First-principles data

Q: What does DFT (r2SCAN) give for ordered AlP0.8Sb0.2 (space group #12)?
A: The density of electronic states g(E) within roughly 0.4 eV on either side of the Fermi level is 0.216 states/eV per atom.

Q: What does WC give for La4Ag2O (space group #139)?
A: The density of electronic states g(E) within roughly 0.4 eV on either side of the Fermi level is 0.900 states/eV per atom.

Task: estimate the TPSS result for Zr3PdPtNiAl3 (space group #174) (remark: doubtful: it includes the strain energy of another functional's geometry).
Answer: E_mix (ref. Zr3Pt2NiAl3 and Zr3Pd2NiAl3, both P-62m) -1.036 meV atom⁻¹

In experiments on undoped MgCu2SiS4 (Pmn21), the optical gap is 3.2 eV (at an unstated temperature, by diffuse reflectance).
Q: What does DD-r²SCANH give for tantalum incorporated on the magnesium sublattice in wurtz-stannite MgCu2SiS4 (substitution level 1/4) (remark: doubtful)?
A: The calculated maximum bandgap in the neighbourhood of the Fermi energy is 1.400 eV.

Task: estimate the DFT (PBEsol) result for RbGeVCl6 (space group #149).
Answer: largest on-site spin moment 1.865 Bohr magnetons

Task: estimate the DFT (r2SCAN) result for YPtP(11-20) surface (space group #187) (t_film = 8.2 Å).
Answer: density of electronic states g(E) within roughly 0.2 eV on either side of the Fermi level 0.309 states/eV per atom

Q: What does HSE12s give for the (110) surface of Ir2Ni5Ga (space group Fmmm) (10.4 Å film)?
A: The calculated band gap is 0.00 eV.

Task: estimate the DFT (r2SCAN) result for rhenium incorporated on the vanadium sublattice in A15 V3Sn (space group #223) (substitution level 1/24).
Answer: substitution energy -0.31 eV

Task: estimate the DFT (PBEsol) result for Y2HfIrSi2 (space group #115).
Answer: calculated band gap 0.00 eV

Q: What does DFT (r2SCAN) give for In3GaV4O16 (space group #5)?
A: The mean atomic volume is 10.7 Å3/atom.

Q: What does DFT (PBEsol) give for ZrTiSn(1 0 0) surface (space group #139) (t_film = 5.9 Å)?
A: The density of electronic states g(E) within roughly 0.2 eV on either side of the Fermi level is 1.205 states/eV per atom and the spin polarisation in the vicinity of the Fermi level is 6.94 %.

Q: What does hybrid DFT (HSE06) give for neutral interstitial carbon in Pt3Ag (space group #187) (calculated in a cell of 36 atoms)?
A: The density of electronic states g(E) within roughly 0.4 eV on either side of the Fermi level is 0.652 states/eV per atom.

Task: estimate the DFT-LDA result for TlIO4 (space group #88).
Answer: calculated maximum bandgap in the neighbourhood of the Fermi energy 1.842 eV and calculated energy gap between occupied and unoccupied states 1.842 eV

Task: estimate the DFT (PBEsol) result for LaTlSSe(11-20) surface (space group #160) (t_film = 4.3 Å).
Answer: EA 2.42 eV

Task: estimate the DD-PBE0 result for titanium incorporated on the vanadium sublattice in K3VO8 (space group #121) (substitution level 1/4).
Answer: calculated energy gap between occupied and unoccupied states 1.852 eV, total magnetization of the cell 1 Bohr magnetons and largest on-site spin moment 0.136 Bohr magnetons

Task: estimate the DFT (PBEsol) result for BaRhCu2 (space group #160).
Answer: density of electronic states g(E) within roughly 0.4 eV on either side of the Fermi level 0.575 states/eV per atom

Task: estimate the DFT (PBEsol) result for Cd substituting for Cr (8-fold site) in Cr4VTe8 (space group P-3m1) (1 in 8).
Answer: substitution energy 0.25 eV

Task: estimate the HSE06+SOC result for antimony incorporated on the tellurium sublattice (site 2 of 2) in SrAl2Te4 (space group #66) (substitution level 1/24) (remark: doubtful: the moment doesn't fit the electron count, so bands are partly filled on this k-mesh).
Answer: total magnetization of the cell 0.872 Bohr magnetons, largest on-site spin moment 0.414 Bohr magnetons and largest orbital moment magnitude on any atom 0.015 Bohr magnetons

Q: What does DFT (r2SCAN) give for a neutral Ag vacancy (site 2 of 2) in PdAg2 (space group Pnma) (36-atom cell)?
A: The mean outward displacement of first-shell atoms from the defect site is -0.069 angstrom and the maximum change in position of a host atom is 0.262 angstrom.

Q: What does DFT-LDA give for Si substituting for B in CaB2N4H16 (space group C2/m) (1 in 6)?
A: The total magnetization of the cell is 1 Bohr magnetons and the largest on-site spin moment is 0.075 Bohr magnetons.

Task: estimate the hybrid DFT (HSE06) result for a film with its surfaces parallel to the (001) planes of HfSnO4 (~10 Å thick, indexed on the ordered crystal's axes, outermost O replaced by Se).
Answer: calculated band gap 0.88 eV

Q: What does N12 give for the neutral titanium vacancy in ordered Ti2Ge0.5Si0.5 (space group #124) (calculated in a cell of 24 atoms)?
A: The density of electronic states g(E) within roughly 0.4 eV on either side of the Fermi level is 0.968 states/eV per atom.

Q: What does hybrid DFT (HSE06) give for CoMnS3(1 0 0) surface (space group #11) (t_film = 11.3 Å) (remark: doubtful: it includes the strain energy of another functional's geometry)?
A: The surface energy per unit area is 0.34 J/m2.

Task: estimate the DFT (PBEsol) result for the (110) surface of RhCo (space group P4mm) (3.7 Å film).
Answer: surface energy per unit area 2.75 J/m2